Simulation summary

PET-OMAD-S (machine-learned potential) gives ZrMoO4F2 (Pmmm) a Hill shear modulus of 67.43 GPa and a Young's modulus E in the Hill approximation of 174.4 GPa.
MACE-MPA-0 (machine-learned potential) predicts that Hf3ZrC3P (Pmmm) has a Hill shear modulus of 136.2 GPa, a Young's modulus E in the Hill approximation of 333.8 GPa, a Voigt-Reuss-Hill Poisson ratio ν_VRH of 0.226, a polycrystalline longitudinal sound velocity of 6.102 km s⁻¹, a transverse wave speed cT in a polycrystalline solid of 3.633 km s⁻¹ and a ΘD (elastic) of 497.3 K.
HSE predicts that SnGeTe2 (R-3m) has a calculated bandgap of 0.32 eV.
WC predicts that Ta2CN (Pmmm) has a near-Fermi-level density of states (DOS, window half-width ≈ 0.4 eV) of 0.365 states/eV per atom.
SevenNet-l3i5 (machine-learned potential) gives Ga2AlAsSb2 (P3m1) (+1.5% biaxial strain in the (0001) plane, other dimensions held) (remark: without LO-TO splitting) a top zone-centre optical mode of 303 cm-1.
GW (G₀W₀@PBE) predicts that Zr2S3Se (P3m1) has a calculated lowest direct band-gap energy E_dir of 1.844 eV.
GGA-PBEsol gives Pt6Si5 (P21/m) (-1% uniaxial strain along [010]) a mean atomic volume of 15.1 Å³ per atom.
PBE+rVV10L predicts that rutile WO2 has a near-Fermi-level density of states (DOS, window half-width ≈ 0.2 eV) of 0.263 states/eV per atom.
GGA-PBEsol gives Pb4SSe2Te (P3m1) (on the lattice of Hg4SSe2Te) an avg. NN distance rNN of 2.752 angstrom and a mean distance between the lead site and the 4 closest atoms of 2.790 angstrom.
SevenNet-l3i5+D3(BJ) (machine-learned potential) predicts that Pb2ScVO6 (Amm2) has a mean atomic volume of 13.6 Å³ per atom.
PET-OMat-S (machine-learned potential) gives InAl5P2As4 (Pmm2) a lowest zone-center optical phonon frequency (negative if imaginary) of 51.69 cm-1.
GFN1-xTB (tight binding) gives In2GaP2As (P3m1) (+3% biaxial strain in the (10-10) plane, other dimensions held) a strain-induced change in total energy of 20.08 meV atom⁻¹ and an average of the two in-plane principal stresses (tension taken as positive) of 3.992 GPa.
PET-OMat-S (machine-learned potential) predicts that Li2CoCl4 (Cmmm) has a formation energy of -1.44 eV per atom.
optB86b-vdW predicts that D023 HfAl3 has a near-Fermi-level density of states (DOS, window half-width ≈ 0.2 eV) of 0.290 states/eV per atom.
GGA-PBEsol gives NaLiMn3O6 (C2) (+1% uniaxial strain along [100]) a calculated bandgap of 0.29 eV.
GGA-PBE predicts that a two-dimensional crystal of In2GaTe3 (on the lattice of In2GaSe3) has an ionization potential of 4.82 eV.
PET-OMat-S (machine-learned potential) predicts that TaNbWC3 (P3m1) (-1.5% biaxial strain in the (0001) plane, other dimensions held) has a strain-induced change in total energy of 12.07 meV atom⁻¹ and an average of the two in-plane principal stresses (tension taken as positive) of -11.85 GPa.
GGA-PBEsol predicts that FePd (Pm-3m) (remark: not the ground state) has a mean atomic volume of 13.5 Å³ per atom.
LDA predicts that Rb2LiOs2O6 (R-3) has a max. atomic spin moment ms of 0.340 μ_B.
SevenNet-l3i5 (machine-learned potential) gives 2H-AlP a Hill shear modulus of 40.77 GPa, a Young's modulus E in the Hill approximation of 105.5 GPa, an E − EZB of 7.90 meV atom⁻¹, a Voigt-Reuss-Hill Poisson ratio ν_VRH of 0.294, a Vickers hardness (empirical model) of 6.157 GPa and a polycrystalline longitudinal sound velocity of 7.782 km s⁻¹. Measurements on AlP (F-43m) find a microindentation hardness of 5.5 GPa.
GW (G₀W₀@PBE) predicts that PbFCl-type ZrOS (+0.75% biaxial strain in the (001) plane) has a calculated lowest direct band-gap energy E_dir of 1.700 eV.
PBE+U predicts that Ba5Nb2V2O15 (P-3m1) has a formation energy of -3.10 eV per atom.
GGA-PBEsol predicts that calcite-type NiCO3 has a mean atomic volume of 8.7 Å³ per atom. When it is measured, the volume is 8.98 Å³/atom (diffraction).
GGA-PBEsol gives FePdSi4 (R-3m) a near-Fermi-level density of states (DOS, window half-width ≈ 0.2 eV) of 0.397 states/eV per atom.
GGA-PBE predicts that In2GaAlO6 (P-6m2) (-3% biaxial strain in the (0001) plane) (remark: without LO-TO splitting) has a top zone-centre optical mode of 680 cm-1.
GGA-PBEsol gives γ′-Ni3Ga (on the lattice of Ni3Si) a calculated bandgap of 0.00 eV. Measurements on unstrained Ni3Ga (Cu3Au type, Pm-3m) find a band gap of 0 eV (a metal, no gap).
GGA-PBE gives Pd2GeBi (Cm) (at 2.5 GPa) a lattice parameter a of 6.993 angstrom, a b lattice parameter of 8.443 angstrom, a unit-cell edge length c of 5.403 angstrom, a mass per unit volume of 10.81 g/cc, an avg. NN distance rNN of 2.709 angstrom and a shortest bond length from Ge to its first coordination sphere of 2.632 angstrom.
r²SCAN gives Ag2Se (P212121) (+1.5% biaxial strain in the (001) plane, other dimensions held) a strain-induced change in total energy of 3.973 meV atom⁻¹ and an average of the two in-plane principal stresses (tension taken as positive) of 2.071 GPa.
SevenNet-0+D3(BJ) (machine-learned potential) gives CsBaI3 (Pm-3m) a Hill shear modulus of 7.86 GPa, a Young's modulus E in the Hill approximation of 21.61 GPa, a stiffness matrix element C11 of 53.98 GPa, a stiffness matrix element C12 of 16.11 GPa, a stiffness matrix element C44 of 3.95 GPa and a Voigt-Reuss-Hill Poisson ratio ν_VRH of 0.375.
r²SCAN predicts that La7Ni3 (P63mc) (+1% biaxial strain in the (10-10) plane) has a near-Fermi-level density of states (DOS, window half-width ≈ 0.4 eV) of 1.028 states/eV per atom.
GGA-PBE predicts that MgZnO2 (Pmn21) (+2% uniaxial strain along [010]) has a mean atomic volume of 12.9 Å³ per atom.
MACE-MPA-0 (machine-learned potential) gives Ga2NP (R3m) a mean atomic volume of 16.2 Å³ per atom.